A15 V3Si was studied in PBEsol, where its a-axis lattice constant equals 4.649 angstrom, its D_calc equals 5.978 g/cm^3 and its mean distance to the closest neighbouring atom equals 2.393 angstrom. Experimentally, it has a = 4.723 Å (A15, with 0.4% Fe, Mn) and a density of 5.74 g/cm³ (cubic, theoretical density).
Mo3WTe8 [Pmm2, orthorhombic] was studied in r2SCAN+rVV10, where its formation enthalpy equals -0.25 eV atom⁻¹.
LuGaO3 [R3, rhombohedral] (same cell size and shape as GaScO3) was studied in PW91, where its computed band-gap energy equals 3.81 eV.
CuPd3 [Cmmm, orthorhombic] was studied in PBEsol, where its DOS near EF (about ±0.2 eV) equals 1.117 states/eV per atom and its Fermi velocity averaged over the Fermi surface equals 3.333 10⁵ m/s.
BiSb5Te6 [P3m1, trigonal] was studied in PET-OMAD-S+D3(BJ) (machine-learned potential), where its bulk modulus equals 49 GPa.
Within PBE0@PBE, 3C-SiC [F-43m] (-1% biaxial strain in the (001) plane) is found to have a computed band-gap energy of 2.79 eV. As measured, unstrained SiC (β (cubic, diamond-type), F-43m) has a band gap of 2.2 eV.
Within PBE, GaYN2 [I4_1/amd, tetragonal] (same cell size and shape as YScN2) (remark: without LO-TO splitting) is found to have a highest-frequency Γ mode without LO–TO splitting of 460 cm⁻¹.
GeSiO4 [P2_1, monoclinic] (+1.6% (001) biaxial strain, out-of-plane dimension fixed) was studied in PBEsol, where its conduction-band effective mass equals 0.58 mₑ.
Ruddlesden–Popper Mn2Ca3O7 [Cmc2_1, orthorhombic] (+1.5% uniaxial deformation along [001]) was studied in LDA, where its computed band-gap energy equals 0.42 eV. In experiments on unstrained Mn2Ca3O7 (Cmc21), the band gap is 1.29 eV (polycrystal, 295 K, diffuse reflectance).
Within SevenNet-l3i5 (machine-learned potential), SnGeSi4O12 [C2] (-0.8% biaxial strain in the (001) plane) is found to have an atomic volume of 14.0 A^3/atom.
Within PBEsol, TaSbO5 [P2/m, monoclinic] is found to have an atomic volume of 12.3 A^3/atom.
Sc3GaN4 [R-3m] (-1.2% biaxial strain in the (0001) plane) was studied in PBE, where its atomic volume equals 10.9 A^3/atom.